DFT results

In experiments on CsPbBr3 (Pnma), the volume is 39.66 Å³/atom (293 K, diffraction).
Q: What does HSEsol give for CsPbBr3 (space group P6_3mc, No. 186)?
A: The mean atomic volume is 40.7 Å³/atom.

Experimentally, CsAuI3 (I4/mmm) has a volume of 41.49 Å³/atom (297 K, diffraction).
Task: estimate the r2SCAN+rVV10 result for tetragonal CsAuI3 perovskite.
Answer: mean atomic volume 40.5 Å³/atom

Task: estimate the r2SCAN+rVV10 result for TlBeF3 (space group P2_1/m, No. 11).
Answer: mean atomic volume 15.3 Å³/atom

As measured, CsF (Fm-3m) has a volume of 27.11 Å³/atom (diffraction).
Task: estimate the r2SCAN meta-GGA result for CsCl-type CsF.
Answer: mean atomic volume 24.0 Å³/atom